DFT results

Crystal	Symmetry	Case	experimental value	Method	Result
Ni3Sn-type LaAl3	-	-	density 4.12 g/cm³ (X-ray density)	DFT-r2SCAN	crystal density 4.07 g cm⁻³; formation energy with respect to competing phases -29 meV atom⁻¹; cohesive energy 4.16 eV atom⁻¹; N(E_F) 0.34 per eV per atom
tetragonal In2GeTe4	I-4	-	-	r2SCAN+rVV10	weight loss as tellurium in the first decomposition step 15.7 %
Ti5Te8	C2/m	-	-	r2SCAN+rVV10	crystal density 6.23 g cm⁻³; formation energy with respect to competing phases -9 meV atom⁻¹; cohesive energy 4.27 eV atom⁻¹; N(E_F) 0.37 per eV per atom
KNa2YI6	R3	(01-15) surface	-	r2SCAN+rVV10	surface energy 0.2 J/m²
YCoGa3Ge	I4/mmm	-	-	DFT-r2SCAN	rigidity modulus 48 GPa; Young's modulus 121 GPa
BaMn2Ru4O11	C2/c	-	-	DFT-HSE06	computed energy gap 0.1 eV
rhombohedral Ho3ScO6	R-3	(21-31) face	-	DFT-r2SCAN	surface energy 1.4 J/m²
antiperovskite Ti3InC	Pm-3m	temperature: 300	-	DFT-r2SCAN	four-phonon contribution to the total scattering rate of heat-carrying phonons at 300 K (BTE, r2SCAN) 7.0 %; mean free path above which phonons carry half of the heat at 300 K (Boltzmann transport, r²SCAN) 18.4 nm
orthorhombic YZrGa3	Cmcm	-	-	DFT-r2SCAN	rigidity modulus 69 GPa; Young's modulus 166 GPa
rhombohedral CaTiAs2	R-3m	-	-	the relaxation of a second structure type (r2SCAN)	computed shift in the Kohn–Sham gap upon conversion to the chalcopyrite polymorph 0.62 eV; relative volume change on going to the chalcopyrite phase 22.6 %
cubic CdZn3Se4	P-43m	-	CdZn3Se4 (alloy, F-43m): band gap 2.46 eV (film, 15 K, photoluminescence)	r2SCAN+rVV10	computed energy gap 1.6 eV
orthorhombic Mg3MoN4	Pmn2_1	-	-	an optimally tuned hybrid (PBE-based, with a spin-orbit correction)	offset of the lowest direct gap above the band gap, calculated with the optimally tuned hybrid 0.07 eV
BaZnO2	P3121	-	-	DFT-r2SCAN	ΔH_f -2.3 eV atom⁻¹
La2Ni4Zn5	Fmmm	-	-	DFT-r2SCAN	ΔH_f -0.3 eV atom⁻¹
tetragonal Sr3Ni2H9	I4/mmm	(103) face	-	DFT-r2SCAN	surface energy 0.7 J/m²
monoclinic TeSe3O9	Cc	-	-	DFT-HSE06	computed minimum direct energy gap 3.70 eV
Te2Se	P63mc	(0001) surface	-	r2SCAN+rVV10	surface energy 0.2 J/m²
Cs6InAs3	P21/m	-	-	r2SCAN+rVV10	crystal density 4.84 g cm⁻³; formation energy with respect to competing phases -53 meV atom⁻¹; cohesive energy 2.26 eV atom⁻¹
orthorhombic Sn(SCN)F	Pnma	-	-	r2SCAN+rVV10	cell volume per atom 19 Å3/atom
monoclinic SiPN3	P2_1	-	-	AFQMC on cohesion (against r2SCAN)	AFQMC correction to E_coh 0.05 eV atom⁻¹
orthorhombic YMoO3	Pnma	-	-	r2SCAN+U+rVV10	rigidity modulus 73 GPa; Young's modulus 194 GPa
Tc2FeAl3	Pmmm	-	-	revTPSS	computed energy gap 0.0 eV
trigonal NdOsCl	P-3m1	(0001) face	-	r2SCAN+rVV10	workfunction 4.5 eV
tetragonal Li2SrSnSe4	I-42m	-	-	DFT-r2SCAN	rigidity modulus 18 GPa; Young's modulus 46 GPa